Calculated properties

1. InScSe2 [No. 166]: r2SCAN (remark: doubtful) CBM effective mass 0.74 m_e
2. Co3TaTi2 [No. 74]: PBEsol lowest zone-centre optic mode frequency (negative when imaginary) -37.08 cm^-1
3. PtV8, (101)-oriented slab, slab thickness ca. 11 Å, Miller indices {310} in the underlying cubic lattice, Nb substitution at the outermost V positions: HSEsol work function 3.72 eV
4. IrP2 [P21/c], Fe substituting for Ir, 1 in 12: vdW-DF-cx (remark: doubtful: it includes the strain energy of another functional's geometry) energy of substitution 1.02 eV
5. Ba3O9SrTa2 [No. 164]: HSE06 a-axis length 5.943 angstrom, cell length c 7.625 angstrom; vs expt.: a = 5.95, c = 7.47 Å (powder)
6. wurtzite gallium nitride: PBEsol a-axis length 3.183 angstrom, cell length c 5.185 angstrom; vs expt.: a = 3.189, c = 5.186 Å (wurtzite, 298 K)
7. Sb6Y5Zr [No. 12], neutral interstitial Y (Y_i), 36-atom supercell, referenced to the pure elements: HSE06 (remark: doubtful: it includes the strain energy of another functional's geometry) formation enthalpy 2.93 eV
8. Ge2MgPdSr(100) slab [No. 119], 8.6 Å thick layer: optB86b-vdW (remark: doubtful: it includes the strain energy of another functional's geometry) surface energy σ 1.13 J/m2
9. D019 Co3Mo, sodium at the cobalt position, 1 in 18: PBEsol energy of substitution 4.13 eV
10. PtV3Zr2 [No. 194], neutral vanadium on the Zr site, 36-atom supercell, referenced to the pure elements: HSE06 (remark: doubtful: it includes the strain energy of another functional's geometry) formation enthalpy 1.34 eV
11. AgPdSb4 [No. 123]: PBEsol average volume per atom 24.5 A^3/atom
12. GeRh5Sc6(001) slab [No. 71], 13.7 Å thick layer: PBEsol work function 3.81 eV